Calculated properties

CdZn2Te3 (Cc) | hybrid DFT (HSE06) | computed least direct gap 1.94 eV
ZnTe2 (Pa-3) | hybrid DFT (HSE06) | computed least direct gap 0.94 eV
ZnBe15O16 (P-4m2) | hybrid DFT (HSE06) | computed least direct gap 5.54 eV
Ca2CuZnAl2Sb2O12 (P4_2/n) | DFT (r2SCAN) | computed least direct gap 2.42 eV
K6NaGeVO8 (P-1) | hybrid DFT (HSE06) | computed least direct gap 4.81 eV | density 2.79 g/cm³ | energy above competing phases 19 meV/atom
LiNbO3-type ZnSnO3 | hybrid DFT (HSE06) | computed least direct gap 3.20 eV | density 6.87 g/cm³ | energy above competing phases 42 meV/atom; vs lab value: band gap 3.4 eV
CsCuHfTe3 (Cmcm) | hybrid DFT (HSE06) | computed least direct gap 0.32 eV
NaLiMnTe2 (P3m1) | hybrid DFT (HSE06) | computed least direct gap 2.70 eV
Ni3MnO6 (R3) | r²SCANh | computed least direct gap 1.95 eV | density 5.96 g/cm³ | energy above competing phases 24 meV/atom
Co3Ga3O8 (R-3m) | hybrid DFT (HSE06) | computed least direct gap 1.21 eV
PF3 (Cm) | HSE06+D3 | computed least direct gap 7.51 eV | density 2.02 g/cm³ | energy above competing phases 29 meV/atom
Cs2P4O11 (Fmm2) | HSEsol | computed least direct gap 6.89 eV | computed band gap with spin-orbit coupling 6.89 eV | density 2.41 g/cm³ | energy above competing phases 31 meV/atom
CsScSnS4 (P-1) | HSEsol | computed least direct gap 2.46 eV | density 3.58 g/cm³
CuAu2NbTe4 (P-42m) | hybrid DFT (HSE06) | computed least direct gap 1.72 eV
marcasite-type RuSb2 | hybrid DFT (HSE06) | computed least direct gap 0.90 eV; vs lab value: smallest direct gap 0.79 eV (orthorhombic marcasite-type, single crystal, along c, infrared reflectivity)
RbNbSe3 (P2_12_12_1) | hybrid DFT (HSE06) | computed least direct gap 1.22 eV
BiInO3 (Pna21) | hybrid DFT (HSE06) | computed least direct gap 4.37 eV | density 8.71 g/cm³ | energy above competing phases 44 meV/atom
Bi2O2Te (I4/mmm) | DFT (r2SCAN) | computed least direct gap 1.42 eV
BaLa4Si3O13 (P-3) | hybrid DFT (HSE06) | computed least direct gap 6.53 eV
Ba9Mn7O21 (R-3c) | DFT (r2SCAN) | computed least direct gap 1.58 eV | computed band gap with spin-orbit coupling 1.52 eV
MgZn(CN2)2 (I-42d) | hybrid DFT (HSE06) | computed least direct gap 4.73 eV
TlBiSe2 (P-3m1) | hybrid DFT (HSE06) | computed least direct gap 0.40 eV
LiLuTaN3 (C2) | hybrid DFT (HSE06) | computed least direct gap 2.39 eV | density 9.71 g/cm³ | energy above competing phases 42 meV/atom
TlCuSb2Te4 (R3m) | r²SCANh | computed least direct gap 0.85 eV | density 6.75 g/cm³ | energy above competing phases 25 meV/atom
Tl2BaSnTe4 (Ama2) | hybrid DFT (HSE06) | computed least direct gap 1.28 eV | computed band gap with spin-orbit coupling 1.10 eV
Li2SrSiTe4 (P3_121) | hybrid DFT (HSE06) | computed least direct gap 2.54 eV
GaAl3P4 (P3m1) | hybrid DFT (HSE06) | computed least direct gap 2.74 eV | computed band gap with spin-orbit coupling 2.41 eV | density 2.78 g/cm³ | energy above competing phases 7 meV/atom
Sr2BiCoTi2O9 (P-3m1) | hybrid DFT (HSE06) | computed least direct gap 3.65 eV | computed band gap with spin-orbit coupling 3.08 eV
AlSi3C3N (P3m1) | hybrid DFT (HSE06) | computed least direct gap 4.89 eV
Cs2ZnPb (P42/m) | hybrid DFT (HSE06) | computed least direct gap 0.62 eV | computed band gap with spin-orbit coupling 0.48 eV | density 4.68 g/cm³ | energy above competing phases 36 meV/atom
GaSbO4 (P-42_1m) | hybrid DFT (HSE06) | computed least direct gap 3.09 eV | computed band gap with spin-orbit coupling 3.09 eV
Be4Si3S10 (C222) | hybrid DFT (HSE06) | computed least direct gap 3.82 eV